DFT results

| compound | space group | system | functional | result | expt. |
|---|---|---|---|---|---|
| MnSnO3 (manganese metastannate) | R3c | - | PBE | volume 12 Å3/atom | MnSnO3 (R-3): volume 12.02 Å³/atom (diffraction) |
| ZrRuN2 | R-3m | -1.5% uniaxial strain along [11-20] | PBEsol | lowest optical-branch frequency at the BZ center (negative for an imaginary mode) 112.2 cm⁻¹ | - |
| TaTiMoP3 | P3m1 | - | PBEsol | mean density of states in a window of roughly ±0.2 eV centred on EF 0.383 states/eV per atom; polarization-averaged intraband plasma energy 1.966 eV; ħω_p,ab 1.739 eV; ωp ∥ c 2.355 eV; direction-averaged ρλ 30.28 10⁻¹⁶ Ω m²; ab-plane ρ × λ 37.65 10⁻¹⁶ Ω m² | - |
| SrMn2O3 | Cmmm | - | revPBE | magnetization M 1.1 μB per atom | - |